When Heusler Co2FeSi is calculated with SevenNet-0 (machine-learned potential), the ΔHf is -0.40 eV per atom. In experiments on Co2FeSi (Fm-3m), the formation enthalpy is -154 kJ/mol, or -0.398 eV/atom (powder, 298 K, high-temperature direct synthesis calorimetry). When ordered SnS0.2Se0.8 in C2/m, #12 is calculated with HSE06, the ΔHf is -0.38 eV per atom. When OSr3Te2 in P-3m1, #164 is calculated with HSE06, the ΔHf is -1.98 eV per atom. We ran MACE-MPA-0 (machine-learned potential) on LaS3Sc in Cmcm, #63 and found that its ΔHf is -2.09 eV per atom. We ran PBEsol on Al4As2PSb in R3m, #160 and found that its ΔHf is -0.35 eV per atom. We ran LDA on CaAuSb in P63mc (remark: doubtful: it includes the strain energy of another functional's geometry) and found that its ΔHf is -0.89 eV per atom. When AsIn5NP3 in Imm2, #44 is calculated with r²SCAN+D3(BJ), the ΔHf is -0.23 eV per atom. We ran PET-OMAD-S (machine-learned potential) on SeTi2 in P63/mmc, #194 and found that its ΔHf is -0.80 eV per atom. We ran r²SCAN+D3(BJ) on Cu2GeTe4Zn in I-4, #82 and found that its ΔHf is -0.20 eV per atom. When Mo5TaW2 in I4/mmm, #139 is calculated with HSE06 (remark: doubtful: it includes the strain energy of another functional's geometry), the ΔHf is -0.09 eV per atom. When Nb2MoAu2 in I4/mmm is calculated with PBEsol, the ΔHf is -0.18 eV per atom. When CaPtP in P63/mmc is calculated with revTPSS (remark: doubtful: it includes the strain energy of another functional's geometry), the ΔHf is -1.05 eV per atom. We ran rSCAN on TlZr2 in I4/mmm, #139 and found that its ΔHf is -0.14 eV per atom. When CoCr6MnSn4 in I4mm, #107 is calculated with PET-OMat-S (machine-learned potential), the ΔHf is 0.30 eV per atom. We ran TM on PbSe4Zn3 in P-43m, #215 and found that its ΔHf is -0.41 eV per atom. We ran r²SCAN on CuSe2Y in R-3m, #166 and found that its ΔHf is -1.31 eV per atom.